Q: What does HSEsol give for β-BeO?
A: The theoretical bandgap is 8.95 eV.
Experimentally, BeO (wurtzite, P63mc) has a band gap of 10.6 eV.

Task: estimate the HSE result for anatase TiO2 (110) (12.0 Å film).
Answer: CBM depth below vacuum 3.99 eV
Experimentally, TiO2 (anatase, I41/amd) has an electron affinity of 3.9 eV.

Q: What does r²SCAN give for Ta2O5 (010) in Cmmm (13.1 Å film)?
A: The surface energy γ is 0.79 J/m^2.

Task: estimate the PET-OMat-S (machine-learned potential) result for Zn5S2Se2Te in I-4m2 (remark: without LO-TO splitting).
Answer: highest phonon wavenumber at q = 0 (without LO–TO splitting) 289 cm-1

Task: estimate the PET-OMat-S (machine-learned potential) result for MoWGe2Si2 in C2/m.
Answer: polycrystalline shear modulus in the Voigt-Reuss-Hill approximation 139.8 GPa, Young's modulus (Voigt–Reuss–Hill average) 334.3 GPa, VRH Poisson's ratio 0.196, longitudinal sound velocity v_l (polycrystalline) 6.337 km s⁻¹, shear sound speed (polycrystalline) 3.898 km s⁻¹ and elastic-constant Debye temperature T_D 525.5 K

Q: What does GGA-PBE give for AlInP2 (100) in Pmn21 (4.0 Å film)?
A: The CBM depth below vacuum is 3.51 eV.

Task: estimate the r²SCAN+D4 result for alpha-CdP2 (010) (11.0 Å film) (remark: doubtful: it includes the strain energy of another functional's geometry).
Answer: surface energy γ 0.89 J/m^2

Task: estimate the PBE+D4 result for AgHF2 (10-10) in R-3m (6.7 Å film).
Answer: VBM depth below vacuum 6.48 eV

Q: What does HSE06@PBE give for Mg3SSe2 (100) in I-4m2 (6.2 Å film)?
A: The theoretical min. direct gap is 3.707 eV.

Q: What does DFT-LDA give for Fe2CaPAs (100) in I4mm (7.8 Å film) (remark: doubtful)?
A: The density of electronic states g(E) within roughly 0.2 eV on either side of the Fermi level is 1.143 states/eV per atom.

Q: What does CHGNet 0.3.0 (machine-learned potential) give for PbSrTe2 (11-20) in R-3m (7.1 Å film)?
A: The surface energy γ is 0.30 J/m^2.

Q: What does GGA-PBEsol give for Al4CuPt (100) in I422 (9.1 Å film)?
A: The surface energy γ is 1.52 J/m^2.

Task: estimate the rSCAN result for Sr substituting for Y in C14 Mg2Y in P63/mmc (25% Sr).
Answer: density of electronic states g(E) within roughly 0.4 eV on either side of the Fermi level 0.875 states/eV per atom

Q: What does PBEsol+D3 give for SnMg2O4 (100) in Pbam (13.0 Å film)?
A: The VBM depth below vacuum is 6.41 eV.

Task: estimate the AM05 result for VPtNi in C2/c (remark: doubtful: it includes the strain energy of another functional's geometry).
Answer: ΔE_f -0.44 eV/atom

Q: What does DFT-LDA give for the (100) surface of Nb2W2Mo in C2/m (12.9 Å film)?
A: The work function φ is 3.88 eV.

Q: What does r²SCAN give for NiPdSi (11-20) in P3m1 (5.9 Å film)?
A: The work function φ is 4.70 eV.

Task: estimate the rev-vdW-DF2 result for an isolated sheet of C in R-3m (2 layers).
Answer: cleavage energy 0.38 J/m^2

Q: What does GGA-PBEsol give for Li4Ga4SiGe3 in P-43m?
A: The calculated density is 4.373 g cm⁻³, the avg. NN distance r_NN is 2.566 Å, the a is 5.942 Å, the mean interatomic distance between silicon and its 4 nearest neighbouring atoms is 2.552 Å and the mean interatomic distance between germanium and its 4 nearest neighbouring atoms is 2.580 Å.

Task: estimate the GGA-PBEsol result for Cs2Te (001) in Pnma (17.1 Å film).
Answer: surface energy γ 0.18 J/m^2

Q: What does DFT-LDA give for a (001) thin film of AgCl (about 11 Å thick, with Cu for the outermost Ag)?
A: The theoretical bandgap is 0.33 eV.

Q: What does PBE+D3(BJ) give for a sheet of TaWS4 in Cm (3 layers)?
A: The theoretical bandgap is 0.00 eV.

Q: What does GGA-PBEsol give for Ge2Sn3Si3 in R3m?
A: The ΔE_f is 0.12 eV/atom.

Q: What does PET-OMat-S+D3(BJ) (machine-learned potential) give for the (11-20) surface of Al5P3As2 in R3m (5.9 Å film)?
A: The surface energy γ is 1.09 J/m^2.

Task: estimate the DFT-LDA result for the point defect Zn_{Al} in AlGaCO in P3m1 (1 in 9).
Answer: density of electronic states g(E) within roughly 0.4 eV on either side of the Fermi level 0.096 states/eV per atom

Q: What does r²SCAN give for Cu2ScN2Cl (11-20) in P-6m2 (4.8 Å film)?
A: The density of electronic states g(E) within roughly 0.2 eV on either side of the Fermi level is 0.747 states/eV per atom.

Q: What does GGA-PBEsol give for ZnMgGe2O6 in R3?
A: The ΔE_f is -1.98 eV/atom.

Q: What does revPBE+D3(BJ) give for CrB-type CaSi (001) (3.9 Å film) (remark: doubtful: it includes the strain energy of another functional's geometry)?
A: The surface energy γ is 1.23 J/m^2.

Task: estimate the r²SCAN result for AuZr2 (100) in I4/mmm (5.0 Å film).
Answer: theoretical bandgap 0.00 eV

Q: What does PW91 give for wurtzite ZnTe (10-10) in P63mc (11.3 Å film) (remark: doubtful: it includes the strain energy of another functional's geometry)?
A: The surface energy γ is 0.22 J/m^2.
Experiment gives ZnTe (F-43m) a surface energy of 0.56 J/m² ((110) face, fracture energy, fracture experiments).

Task: estimate the rev-vdW-DF2 result for an isolated sheet of WNbS4 in Cm (2 layers).
Answer: density of electronic states g(E) within roughly 0.2 eV on either side of the Fermi level 0.466 states/eV per atom

Task: estimate the r²SCAN result for NiPd (11-20) in P-6m2 (6.6 Å film).
Answer: net magnetic moment μ 0.59 Bohr magnetons per atom